DFT results

[r²SCAN+D4] NaB15 [Imma]: volume per atom = 8 A^3/atom; vs measured: volume 7.92 Å³/atom (diffraction)
[rVV10] rutile CrO2: calculated electronic band gap = 0.0 eV